According to PBE0@PBE, the (11-20) surface of MgPbSSe in R3m (8.1 Å film) has an electron affinity (EA) of 2.74 eV.

According to PBEsol, a hafnium zirconate(010) slab in P2$_{1}$/m (3.6 Å film) has an electron affinity (EA) of 2.57 eV.

According to LDA, a (001) slab of tin(IV) oxide (about 8 Å thick) has an electron affinity (EA) of 6.28 eV.

At the PBEsol level, an In$_{2}$AlP$_{3}$(100) slab in Imm2 (8.1 Å film) shows an electron affinity (EA) of 4.10 eV.

At the HSE06 level, an YScInN$_{3}$(010) slab in Imm2 (7.0 Å film) shows an electron affinity (EA) of 2.09 eV.

At the PBEsol level, a MgZn$_{2}$Te$_{3}$(11-20) slab in P3m1 (8.7 Å film) shows an electron affinity (EA) of 3.41 eV.

According to r2SCAN, a GaAl$_{4}$P$_{4}$As(11-20) slab in R3m (3.9 Å film) has an electron affinity (EA) of 3.65 eV.

According to LDA, a two-dimensional structure of alpha-germanium(II) sulfide (1 layer) (remark: doubtful: it relaxed to a cell whose proportions differ from the given one's by over 8%) has an electron affinity (EA) of 3.47 eV. Measurements on GeS (Pnma) find an electron affinity of 4.11 eV (photoemission ionisation energy minus band gap).